Simulation summary

CoFeS2 (space group R-3m) by PET-OMat-S (machine-learned potential) → shear modulus (VRH average) 24.30 GPa, aggregate Young's modulus Y (VRH) 65.93 GPa, single-crystal elastic constant C11 108.9 GPa, single-crystal elastic constant C12 37.50 GPa, single-crystal elastic constant C13 75.59 GPa, single-crystal elastic constant C33 126.2 GPa
As2GaIn2Sb (space group I-4m2) by DFT-PBE (remark: doubtful) → shear modulus (VRH average) 23.81 GPa, aggregate Young's modulus Y (VRH) 60.98 GPa, single-crystal elastic constant C11 79.87 GPa, single-crystal elastic constant C12 24.07 GPa, single-crystal elastic constant C13 34.92 GPa, single-crystal elastic constant C33 69.53 GPa
WCrO6 (space group P4/nmm) by PET-MAD-S 1.6 (machine-learned potential) → shear modulus (VRH average) 46.20 GPa, aggregate Young's modulus Y (VRH) 109.4 GPa, single-crystal elastic constant C11 262.2 GPa, single-crystal elastic constant C12 101.1 GPa, single-crystal elastic constant C13 36.16 GPa, single-crystal elastic constant C33 18.91 GPa
Al4PAs3 (space group Amm2) by PET-MAD-S 1.6 (machine-learned potential) → shear modulus (VRH average) 41.69 GPa, aggregate Young's modulus Y (VRH) 104.4 GPa, νH 0.253, empirical Vickers hardness estimate 6.294 GPa, longitudinal sound velocity vl (polycrystalline) 6.101 km/s, polycrystalline transverse sound velocity 3.510 km/s
GaInPSb (space group Pmm2), in the InGaAsSb lattice by PET-OMat-S (machine-learned potential) → shear modulus (VRH average) 27.14 GPa, aggregate Young's modulus Y (VRH) 65.65 GPa
CNNbSi (space group P4/mmm) by MACE-MPA-0 (machine-learned potential) → shear modulus (VRH average) 78.35 GPa, aggregate Young's modulus Y (VRH) 212.2 GPa, single-crystal elastic constant C11 402.4 GPa, single-crystal elastic constant C12 138.5 GPa, single-crystal elastic constant C13 199.2 GPa, single-crystal elastic constant C33 303.4 GPa
Cd2Te3Zn (space group P3m1) by MACE-MPA-0 (machine-learned potential) → shear modulus (VRH average) 13.64 GPa, aggregate Young's modulus Y (VRH) 36.44 GPa, single-crystal elastic constant C11 58.20 GPa, single-crystal elastic constant C12 27.11 GPa, single-crystal elastic constant C13 23.29 GPa, single-crystal elastic constant C33 69.26 GPa
NbPb2 (space group P6_222) by PET-MAD-S 1.6 (machine-learned potential) → shear modulus (VRH average) 47.78 GPa, aggregate Young's modulus Y (VRH) 122.2 GPa, single-crystal elastic constant C11 149.4 GPa, single-crystal elastic constant C12 44.82 GPa, single-crystal elastic constant C13 66.12 GPa, single-crystal elastic constant C33 183.9 GPa
As3C3MoNb5 (space group P3m1) by PET-MAD-S 1.6 (machine-learned potential) → shear modulus (VRH average) 94.57 GPa, aggregate Young's modulus Y (VRH) 245.1 GPa, single-crystal elastic constant C11 305.1 GPa, single-crystal elastic constant C12 118.0 GPa, single-crystal elastic constant C13 156.3 GPa, single-crystal elastic constant C33 340.0 GPa
wurtzite InP (space group P63mc) by DFT-PBE → shear modulus (VRH average) 31.33 GPa, aggregate Young's modulus Y (VRH) 80.17 GPa, relative total energy (R-3m phase taken as zero) -100.0 meV/atom; vs experiment: InP (F-43m): shear modulus = 34.3 GPa (isotropic average of measured elastic constants); InP (zincblende, F-43m): Young's modulus = 93.8 GPa (isotropic polycrystal average)
InKSe2 (space group P-4m2) by SevenNet-l3i5 (machine-learned potential) (remark: doubtful: the cell is unstable against strain in DFT) → shear modulus (VRH average) 5.61 GPa, aggregate Young's modulus Y (VRH) 15.54 GPa, single-crystal elastic constant C11 40.91 GPa, single-crystal elastic constant C12 7.21 GPa, single-crystal elastic constant C13 16.74 GPa, single-crystal elastic constant C33 41.74 GPa
BiIn3O6 (space group R3) by MACE-MPA-0 (machine-learned potential) → shear modulus (VRH average) 50.45 GPa, aggregate Young's modulus Y (VRH) 134.2 GPa, single-crystal elastic constant C11 224.8 GPa, single-crystal elastic constant C12 124.0 GPa, single-crystal elastic constant C13 91.00 GPa, single-crystal elastic constant C33 158.7 GPa
CuIn2Ni3 (space group P-6m2) by MACE-MPA-0 (machine-learned potential) → shear modulus (VRH average) 42.89 GPa, aggregate Young's modulus Y (VRH) 111.9 GPa, single-crystal elastic constant C11 165.8 GPa, single-crystal elastic constant C12 78.46 GPa, single-crystal elastic constant C13 49.52 GPa, single-crystal elastic constant C33 173.6 GPa
Cd2MnO4Zn (space group P3m1) by PET-OMat-S (machine-learned potential) → shear modulus (VRH average) 24.75 GPa, aggregate Young's modulus Y (VRH) 68.61 GPa, single-crystal elastic constant C11 130.8 GPa, single-crystal elastic constant C12 80.38 GPa, single-crystal elastic constant C13 83.88 GPa, single-crystal elastic constant C33 148.4 GPa
AsGa4P2Sb (space group P-42m), in the In4P2AsSb lattice by MACE-MPA-0+D3(BJ) (machine-learned potential) → shear modulus (VRH average) 27.86 GPa, aggregate Young's modulus Y (VRH) 57.08 GPa, single-crystal elastic constant C11 47.70 GPa, single-crystal elastic constant C12 4.28 GPa, single-crystal elastic constant C13 7.28 GPa, single-crystal elastic constant C33 47.05 GPa
Al3Hf3Ta2 (space group P6_3/mcm) by MACE-MPA-0 (machine-learned potential) → shear modulus (VRH average) 57.22 GPa, aggregate Young's modulus Y (VRH) 150.9 GPa, single-crystal elastic constant C11 212.8 GPa, single-crystal elastic constant C12 122.7 GPa, single-crystal elastic constant C13 83.17 GPa, single-crystal elastic constant C33 241.8 GPa
GaN (space group P-6m2) by rev-vdW-DF2 → shear modulus (VRH average) 44.88 GPa, aggregate Young's modulus Y (VRH) 115.1 GPa, single-crystal elastic constant C11 400.6 GPa, single-crystal elastic constant C12 204.6 GPa, single-crystal elastic constant C13 19.27 GPa; vs experiment: GaN (P63mc): shear modulus = 120 GPa (isotropic average), Young's modulus = 320 GPa
NbO8Ru2Ti (space group P2/m) by PET-MAD-S 1.6 (machine-learned potential) → shear modulus (VRH average) 83.77 GPa, aggregate Young's modulus Y (VRH) 222.8 GPa, νH 0.330, longitudinal sound velocity vl (polycrystalline) 7.396 km/s, polycrystalline transverse sound velocity 3.729 km/s, Debye temperature from elastic constants 562.9 K
Ag10LaNa (space group P6/mmm) by PET-OMat-S (machine-learned potential) → shear modulus (VRH average) 22.66 GPa, aggregate Young's modulus Y (VRH) 60.79 GPa, single-crystal elastic constant C11 91.48 GPa, single-crystal elastic constant C12 46.05 GPa, single-crystal elastic constant C13 47.40 GPa, single-crystal elastic constant C33 113.6 GPa
Co3Fe4Mn (space group Cmmm) by MACE-MPA-0 (machine-learned potential) → shear modulus (VRH average) 90.88 GPa, aggregate Young's modulus Y (VRH) 233.2 GPa, νH 0.283, longitudinal sound velocity vl (polycrystalline) 6.070 km/s, polycrystalline transverse sound velocity 3.340 km/s, Debye temperature from elastic constants 489.7 K
Mn6SiGeC2 (space group P4/mmm) by MACE-MPA-0 (machine-learned potential) → shear modulus (VRH average) 64.33 GPa, aggregate Young's modulus Y (VRH) 161.6 GPa, single-crystal elastic constant C11 233.4 GPa, single-crystal elastic constant C12 47.69 GPa, single-crystal elastic constant C13 46.84 GPa, single-crystal elastic constant C33 243.8 GPa
LaVZn2 (space group P4/mmm) by PET-OMat-S (machine-learned potential) (remark: not the ground state) → shear modulus (VRH average) 21.24 GPa, aggregate Young's modulus Y (VRH) 56.36 GPa, single-crystal elastic constant C11 57.67 GPa, single-crystal elastic constant C12 52.02 GPa, single-crystal elastic constant C13 45.99 GPa, single-crystal elastic constant C33 90.67 GPa
anatase TiO2 (space group I41/amd) by PET-OMAD-S (machine-learned potential) → shear modulus (VRH average) 54.10 GPa, aggregate Young's modulus Y (VRH) 148.3 GPa, single-crystal elastic constant C11 359.6 GPa, single-crystal elastic constant C12 143.7 GPa, single-crystal elastic constant C13 148.4 GPa, single-crystal elastic constant C33 197.3 GPa; vs experiment: TiO2 (phase not stated): shear modulus = 112 GPa, Young's modulus = 290 GPa (ceramic)
Al3AsSb2 (space group I-4m2) by PET-OMAD-S (machine-learned potential) → shear modulus (VRH average) 29.95 GPa, aggregate Young's modulus Y (VRH) 75.92 GPa, single-crystal elastic constant C11 99.90 GPa, single-crystal elastic constant C12 22.76 GPa, single-crystal elastic constant C13 40.89 GPa, single-crystal elastic constant C33 80.44 GPa